DFT results

At the r2SCANh level, Cd$_{3}$Al$_{2}$S$_{5}$Se [R3, no. 146] shows a computed minimum direct energy gap of 3.063 eV.

According to GFN1-xTB (tight binding), TiPt2S2Se4 [P3m1] (at 1.5 GPa) (remark: doubtful: it relaxed to a cell whose proportions differ from the given one's by over 8%) has a density of states N(E) averaged over approximately E$_{F}$ ± 0.2 eV of 1.181 states/eV per atom.

According to MACE-MPA-0 (machine-learned potential), scrutinyite (PbO$_{2}$) (-1.6% uniaxial strain along [100]) has an E(ε) − E(0) of 0.849 meV per atom and a tension-positive uniaxial stress of -1.150 GPa.

According to r2SCAN meta-GGA, Zr$_{4}$SiN$_{5}$ [R$\bar{3}$m, no. 166] (at 6 GPa) has a density of states N(E) averaged over approximately E$_{F}$ ± 0.2 eV of 0.327 states/eV per atom.

At the DFT (PBEsol) level, MgLa2HfO6 [R-3] shows a minimum optical phonon frequency ω$_{min}$ at the Γ point (imaginary modes negative) of -60.39 cm⁻¹, a direction-averaged optical dielectric constant of 4.750, a directionally averaged long-wavelength refractive index of 2.179 and an optical birefringence (extraordinary minus ordinary) of -0.102.

At the HSE06 hybrid DFT level, CZGS [P1, no. 1] shows a density ρ of 4.326 g/cm^3, a mean nearest-neighbor separation of 2.261 Å, an a-axis length of 6.513 Å, a lattice constant b of 6.519 Å and a c-axis lattice parameter of 7.538 Å. Measurements on Cu2ZnGeS4 (orthorhombic, Pmn21) find a density of 4.37 g/cm³.

At the DFT-LDA level, WMoIrCu [Pmm2] (at 5 GPa) shows a density of states N(E) averaged over approximately E$_{F}$ ± 0.2 eV of 0.673 states/eV per atom and a ⟨v$_{F}$⟩ of 4.123 10⁵ m/s.

According to HSE03, FeCu$_{3}$ [I4/mmm, no. 139] has a volume of 12.5 Å³/atom.

According to r2SCAN meta-GGA, Mg3La3IrPd2 [P-62m] has an a-axis length of 7.604 Å, a c-axis lattice parameter of 4.250 Å, a density ρ of 6.981 g/cm^3 and a mean nearest-neighbor separation of 2.923 Å.

According to PBEsol+DMFT, Ir$_{3}$Fe [Cmcm, no. 63] has a largest screened d-shell local moment in the paramagnetic phase of 0.978 μB, a highest instantaneous on-site magnetic moment of the d electrons of 2.091 μB and a m*/m$_{band}$ of 1.492.

At the WC level, L12 AgCu$_{3}$ shows a minimum optical phonon frequency ω$_{min}$ at the Γ point (imaginary modes negative) of 141.1 cm⁻¹.

According to r2SCAN meta-GGA, TiSn$_{4}$C$_{5}$ [P3m1, no. 156] has a volume of 15.5 Å³/atom.

According to vdW-DF3-opt2, Ta2SnS4Se2 [P3m1] has a formation energy per atom of -0.75 eV per atom.

At the LDA+U level, Pb$_{2}$FeTaO$_{6}$ [P4/mmm, no. 123] (-2.4% biaxial strain in the (110) plane) (remark: not the ground state) shows a maximum local spin moment of 4.193 μB. As measured, unstrained Pb2FeTaO6 (alloy, R3m) has an ordered moment of 3.08 μB (for Fe, 10 K, neutron powder diffraction).

At the DFT (PBEsol) level, TiMo$_{3}$S$_{2}$Se$_{6}$ [P3m1, no. 156] shows a computed band gap E$_{g}$ of 0.00 eV.

At the rev-vdW-DF2 level, AlGa3TeSeS2 [P1] (P1 order with 50% unlike pairs) (remark: doubtful: it relaxed to a cell whose proportions differ from the given one's by over 8%) shows a computed band gap E$_{g}$ of 0.92 eV.

At the DFT (PBEsol) level, Sc4PSe3 [I4/mmm] shows a formation energy per atom of -1.70 eV per atom.

According to RPA@r2SCAN, Ta$_{5}$Cr$_{3}$ [P4/mmm, no. 123] has a formation energy per atom of 0.01 eV per atom.

At the RPA@r2SCAN level, VO [R$\bar{3}$m, no. 166] (started as R-3m) shows a formation energy per atom of -1.81 eV per atom. Experiment gives VO (NaCl type, Fm-3m) a formation enthalpy of -431.79 kJ/mol (298.15 K, combustion calorimetry).

At the r2SCAN meta-GGA level, Ir$_{2}$PtNi [I$\bar{4}$m2, no. 119] shows a ⟨v$_{F}$⟩ of 3.512 10⁵ m/s.

According to HSEsol, an ultrathin sheet of ordered SnSe$_{0.75}$Te$_{0.25}$ has an electron affinity of 3.36 eV.

At the DFT (PBEsol) level, HfZr3Sb2P2 [P3m1] shows a C33 of 209.3 GPa, a C44 of 122.3 GPa, a Poisson's ratio (Hill) of 0.259, a longitudinal acoustic velocity (polycrystalline average) of 5.393 km/s, a polycrystalline transverse sound velocity of 3.078 km/s and a Debye temperature from elastic wave velocities of 372.3 K.

At the DFT (PBEsol) level, HfTiSn$_{4}$Al$_{6}$ [I$\bar{4}$2m, no. 121] shows a minimum optical phonon frequency ω$_{min}$ at the Γ point (imaginary modes negative) of 62.42 cm⁻¹.

According to r2SCAN meta-GGA, MgNi$_{2}$Te$_{3}$ [P6$_{3}$22, no. 182] (-0.8% biaxial strain in the (0001) plane) has an out-of-plane strain normal to (0001) of 1.058 %.

According to DFT-LDA, RuNiCu [Imm2] (at 5 GPa) has a computed band gap E$_{g}$ of 0.00 eV.

According to vdW-DF, MnFeZn2 [I4/mmm] (at 3 GPa) has a magnetic moment of 1.30 Bohr magnetons per atom.

At the PET-OMAD-S (machine-learned potential) level, Cs2ZnCl3F2 [Amm2] (+0.5% uniaxial strain along [010]) shows a volume of 26.6 Å³/atom.

According to MACE-MPA-0 (machine-learned potential), Ni2Si3Ge [Pn-3m] has a formation energy per atom of -0.27 eV per atom.

At the r2SCAN+rVV10 level, Sn$_{2}$C$_{5}$Si [Pmm2, no. 25] shows a density of states N(E) averaged over approximately E$_{F}$ ± 0.2 eV of 0.229 states/eV per atom.

According to HSE12s, Nb$_{3}$Ru$_{4}$In [R$\bar{3}$m, no. 166] (+1.5% biaxial strain in the (0001) plane) has a volume of 15.8 Å³/atom.

According to PET-OMat-S (machine-learned potential), Cr$_{3}$Al$_{2}$C$_{2}$ [Cmmm, no. 65] (remark: not the ground state) has a volume of 11.2 Å³/atom.

At the r2SCAN meta-GGA level, Ag2Te3 [Immm] shows a density of states N(E) averaged over approximately E$_{F}$ ± 0.2 eV of 0.259 states/eV per atom.